First-principles data

crystal; space group; system; functional; remark; result; experimental value
ZrSiS; P4/nmm; -1.2% biaxial strain in the (001) plane; GGA-PBE; -; "energy relative to the unstrained cell 4.431 meV/atom; mean in-plane stress, positive in tension -3.486 GPa"; -
gallium aluminum nitride (GaAl7N8); P3m1; under biaxial strain of -2.25% in the (0001) plane; mBJ; -; electron effective mass 0.40 m_e; -
GaIn3Se3S; P3m1; -; PET-OMat-S+D3(BJ) (machine-learned potential); -; elastic constant C44 10.81 GPa; -
HfAl; P4/mmm; -; GGA-PBE; -; "density 9.014 g/cm³; mean distance to the nearest neighbour 2.979 Å; lattice constant a 3.017 Å; lattice constant c 4.159 Å; mean distance from the Hf site to its 12 nearest neighbours 2.992 Å"; HfAl (amorphous): density = 8.34 g/cm³ (mechanically alloyed powder, hot pressed to full density)
cubic Na3PS4; -; -; MACE-MPA-0+D3(BJ) (machine-learned potential); -; volume 20.3 Å³/atom; Na3PS4 (P-421c): volume = 21.44 Å³/atom (300 K, diffraction)
Bi2Se; P-3m1; +1% biaxial strain in the (0001) plane; GFN1-xTB (tight binding); doubtful: it relaxed to a cell whose proportions differ from the given one's by over 8%; "energy relative to the unstrained cell 0.412 meV/atom; mean in-plane stress, positive in tension 0.386 GPa"; -
intermetallic NbMo; Cmmm; strained +2.25% in shear between [010] and [100]; TPSS; -; theoretical band gap 0.00 eV; -
SnNbCaPbO6; F-43m; -; GGA-PBEsol; -; volume 13.2 Å³/atom; -
HgAsNI2; Amm2; -; rev-vdW-DF2; -; "density 5.641 g/cm³; mean distance to the nearest neighbour 2.303 Å; lattice constant a 4.016 Å; lattice constant b 10.98 Å; lattice constant c 7.256 Å; mean distance from the As site to its first shell of neighbours 1.640 Å"; -
Co4GeSi3; P21; +3.6% [010] uniaxial strain; GGA-PBEsol; -; volume 11.7 Å³/atom; -
gallium aluminum arsenide (GaAlAs2); Cm; -; vdW-DF-cx; -; electron effective mass 0.07 m_e; -
tin silicide (Sn7Si); P3m1; under biaxial strain of +1.5% in the (0001) plane; r²SCAN; -; "lattice constant a 4.609 Å; lattice constant c 14.81 Å; density 5.236 g/cm³; mean distance to the nearest neighbour 2.774 Å; shortest distance from Si to its first shell of neighbours 2.639 Å; longest distance from Si to its first shell of neighbours 2.760 Å"; -